Calculated properties

rhombohedral Na3In2Hf4N8F (No. 166); HSE06 hybrid DFT; calculated min. direct gap: 2.23 eV; crystallographic density D_x: 7.94 g/cm3; E_compound − E_competing phases: 94 meV/atom
tetragonal Ta6Nb4O7 (No. 123), reaction: uptake_O2; the RPA on a reaction (on r²SCAN's orbitals, with some energies from r²SCAN) (remark: from its rivals); RPA-calculated energy liberated on incorporation of O2: 8.49 eV per molecule
hexagonal MgHfO2 (No. 194); DFT (PBEsol); enthalpy of formation: -2.57 eV/atom
elpasolite Cs2NaYF6 (Fm-3m), temperature: 300; Boltzmann equation in r²SCAN; r²SCAN-calculated mean κ_ph at 300 K: 1 W/mK; minimum principal component of κ_ph(300 K) from the BTE at the r²SCAN level: 1.00 W/mK; max-to-min anisotropy ratio of the phonon thermal conductivity at 300 K from r²SCAN BTE calculations: 1.00; average relative linewidth ⟨Γ/ω⟩ at 300 K from the r2SCAN phonon Boltzmann equation: 6.20 %; fractional contribution of intermode tunnelling to κ_ph at T = 300 K from the phonon Boltzmann equation in r2SCAN: 22.00 %
cubic Y2Pd2O7 (No. 227); r2SCAN meta-GGA; enthalpy of formation: -2.15 eV/atom
TlPS4 (I-4); r²SCAN+rVV10; enthalpy of formation: -0.27 eV/atom
DyNiAl4 (Cmcm); r2SCAN meta-GGA; crystallographic density D_x: 5.38 g/cm3; E_compound − E_competing phases: -5 meV/atom; density of states at the Fermi level: 0.32 per eV per atom
rhombohedral SnSb2Te4 (No. 166), temperature: 600, bands: hse06, carriers: holes, doping: 19; strained cells' levels (r²SCAN, without spin-orbit coupling); hole deformation potential Ξ_h: 5.9 eV
monoclinic VS4; r2SCAN meta-GGA; crystallographic density D_x: 2.62 g/cm3; E_compound − E_competing phases: -34 meV/atom; energy of cohesion: 3.96 eV/atom [measured: density = 2.82 g/cm³ (patronite)]
rhombohedral Th3O4S (No. 166); r²SCAN+rVV10; total magnetic moment per atom: 0.00 μB/atom
rhombohedral MgSi2As2Br2 (No. 166), (0001)-oriented surface; r²SCAN+rVV10; specific surface energy: 0.11 J/m^2
tetragonal LiCu2TaTe4 (No. 111), temperature: 300; r²SCAN+rVV10; highest principal lattice thermal conductivity (LTC) at 300 K from an r2SCAN phonon BTE calculation: 6.05 W/mK; directionally averaged lattice thermal conductivity κ_l at 300 K for a monoisotopic composition (Peierls–Boltzmann equation, r2SCAN): 5.17 W/mK; proportion of heat-carrying phonon scattering due to four-phonon interactions in an r2SCAN BTE calculation at 300 K: 16.9 %; r2SCAN BTE mean free path Λ_50 at 50% thermal conductivity accumulation at 300 K: 124.2 nm; aa component of the lattice thermal conductivity tensor at 300 K (BTE with r2SCAN force constants): 6.05 W/mK; lattice contribution to the thermal conductivity along b at 300 K (Boltzmann transport, r2SCAN meta-GGA): 6.05 W/mK
rhombohedral TiTaRe2 (No. 166); r2SCAN meta-GGA; total magnetic moment per atom: 0.00 μB/atom
trigonal (SF3)(BF4) (No. 143); r²SCAN+rVV10; total magnetic moment per atom: 0.00 μB/atom
orthorhombic HBO2 (No. 33); r2SCAN meta-GGA; bulk modulus B: 76 GPa
orthorhombic ZnGa4Se5 (No. 63); r²SCAN with independent particles and HSE06's gap, where absorption reaches 1 per μm; absorption onset (α = 1 μm⁻¹): 1.69 eV
tetragonal Na2ZnSiSe4 (No. 121); r2SCAN meta-GGA; average volume per atom: 22.7 A^3/atom
rhombohedral ScSb3Te6 (No. 166); HSE06 with spin-orbit coupling where it matters, at 300 K; electron density-of-states effective mass (HSE06): 0.86 m_0
monoclinic P2S3 (No. 14); r²SCAN+rVV10; elastic shear modulus: 13 GPa; Young's modulus E: 31 GPa
orthorhombic Sc2HfPt3 (No. 63); r2SCAN meta-GGA; bulk modulus B: 145 GPa
orthorhombic YSbSe3 (No. 36); r2SCAN meta-GGA; crystallographic density D_x: 5.04 g/cm3; energy of cohesion: 4.04 eV/atom
ZnS (P42/mnm); r2SCAN meta-GGA; average volume per atom: 20.6 A^3/atom [measured: ZnS (10-layer polytype, P63mc): volume = 19.76 Å³/atom (diffraction)]
ReBe3 (Pm-3m); DFT (PBEsol); total magnetic moment per atom: 0.00 μB/atom
Li2Ba6AgRe3N12 (P21/m); r2SCAN meta-GGA; average volume per atom: 17.6 A^3/atom
monoclinic Na3SnCl7 (No. 8); r²SCAN+rVV10; calculated min. direct gap: 2.98 eV
orthorhombic Ag3TaS4 (No. 31); r²SCAN+rVV10; calculated band gap: 1.72 eV
Sc2ZnN (P4/nmm); r2SCAN meta-GGA; enthalpy of formation: -1.14 eV/atom
orthorhombic Ni4Nb2O9 (No. 52); r²SCAN+U; crystallographic density D_x: 5.90 g/cm3; E_compound − E_competing phases: 14 meV/atom
cubic Mg3ZnS4 (No. 215); DD-RSH-CAM with spin-orbit coupling; calculated band gap: 5.07 eV
monoclinic Te8Se (No. 5), (001)-oriented surface; r2SCAN meta-GGA; specific surface energy: 0.30 J/m^2
TlIn2I3 (P-3m1), (01-11) surface; r²SCAN+rVV10; specific surface energy: 0.25 J/m^2
rhombohedral Ba12PdAu6 (No. 148); r2SCAN meta-GGA; total magnetic moment per atom: 0.00 μB/atom